First-principles data

Compound	Symmetry	Case	Functional	Average volume per atom [Å^3/atom]	measured
WC-type niobium mononitride	-	ε_biax = -4.5% in the (0001) plane	GGA-PBEsol	9.8	unstrained NbN (P-6m2): volume 10.44 Å³/atom (diffraction)
zinc-blende ZnSe	F-43m	-	PBEsol+D3(BJ)+SOC	21.8	volume 22.55 Å³/atom (diffraction)
epsilon-iron	-	-	GGA-PBE	10.2	Fe (Im-3m): volume 11.78 Å³/atom (diffraction)
rhombohedral titanium tungsten nitride TiWN₂	No. 166	-	GGA-PBEsol	9.6	-